CoPd3 in P4/mmm; r2SCAN; m(Co) 2.28 Bohr magnetons [experiment: CoPd3 (alloy, Fm-3m): ordered moment = 2 μB (for Co, neutron diffuse scattering)]
NpBrCl2 in Cc; r2SCAN+rVV10; m(Np) 3.68 Bohr magnetons
Tl3U3ZrS8 in R-3m; r2SCAN+rVV10; m(U) 2.39 Bohr magnetons; m(Zr) 0.22 Bohr magnetons
Hg2MnF8 in C2/m; r2SCAN+U; m(Mn) 2.50 Bohr magnetons
Cr2RhIr5 in Amm2; r2SCAN; m(Rh) -0.33 Bohr magnetons
UTcC2 in Pnma; r2SCAN; m(U) 0.92 Bohr magnetons
NiIr4ZnGa2 in P4/mmm; r2SCAN; m(Ni) 1.15 Bohr magnetons; m(Ir) 0.24 Bohr magnetons
Ta2Mn3Co in R-3m; r2SCAN; m(Ta) -0.49 Bohr magnetons; m(Mn) 2.50 Bohr magnetons; m(Co) 1.42 Bohr magnetons
NaRuP2O7 in C2; r2SCAN; m(Ru) 0.63 Bohr magnetons
VCr2Fe in F-43m; r2SCAN; m(V) -1.54 Bohr magnetons; m(Fe) 2.86 Bohr magnetons
CrPd14Ge in P4/mmm; r2SCAN; m(Cr) 3.29 Bohr magnetons
CoNi2ZnN in P4/mmm; r2SCAN; m(Co) 1.37 Bohr magnetons; m(Ni) 0.15 Bohr magnetons; m(N) 0.11 Bohr magnetons
SrCu2GaF8 in P-1; r2SCAN; m(Cu) 0.43 Bohr magnetons
NaNp2S3 in Immm; r2SCAN; m(Np) 3.77 Bohr magnetons
Na2InVCl6 in P1; r2SCAN+U+rVV10; m(V) 1.78 Bohr magnetons
La2MnGe3 in Pmm2; r2SCAN; m(Mn) 3.68 Bohr magnetons